Al3Y4 (space group P6/mmm) / DFT (r2SCAN) / mean atomic volume: 24 Å³/atom
Br4CuK2 (space group P4/mmm) / r2SCAN+U+rVV10 / mean atomic volume: 33 Å³/atom
ReSc3Te2Y3 (space group P-62m) / DFT (r2SCAN) / mean atomic volume: 25 Å³/atom
Ir6NiRh5 (space group Immm) / DFT (r2SCAN) / mean atomic volume: 14 Å³/atom
i-MAX Al3C3Mo4Y2 (space group C2/c) / DFT (r2SCAN) / mean atomic volume: 15 Å³/atom
ordered Cs0.8Rb0.2H (space group R-3m) / r2SCAN+rVV10 / mean atomic volume: 30 Å³/atom
Ag2Au9Zn (space group P4/mmm) / DFT (r2SCAN) / mean atomic volume: 17 Å³/atom
AuBiS2 (space group P1) / r2SCAN+rVV10 / mean atomic volume: 26 Å³/atom
Cu4Zn8In (space group I4/mmm) / DFT (r2SCAN) / mean atomic volume: 14 Å³/atom
Be2CoFeIr2Si2 (space group P-4m2) / DFT (r2SCAN) / mean atomic volume: 11 Å³/atom
CsCu2Sb2Y (space group P-3m1) / r2SCAN+rVV10 / mean atomic volume: 27 Å³/atom
CrMgPd14 (space group P4/mmm) / DFT (r2SCAN) / mean atomic volume: 15 Å³/atom
Ag3O4V (space group P-43n) / DFT (r2SCAN) / mean atomic volume: 14 Å³/atom [expt.: Ag3O4V (C2/c): volume = 14.58 Å³/atom (100 K, diffraction)]
K3Ce2PaSe6 (space group C2/m) / r2SCAN+rVV10 / mean atomic volume: 31 Å³/atom
C6H6AgN3O4 (space group P21/c) / r2SCAN+rVV10 / mean atomic volume: 10 Å³/atom [expt.: volume = 10.22 Å³/atom (298 K, diffraction)]
AuRb2S4Ta (space group Fddd) / r2SCAN+rVV10 / mean atomic volume: 29 Å³/atom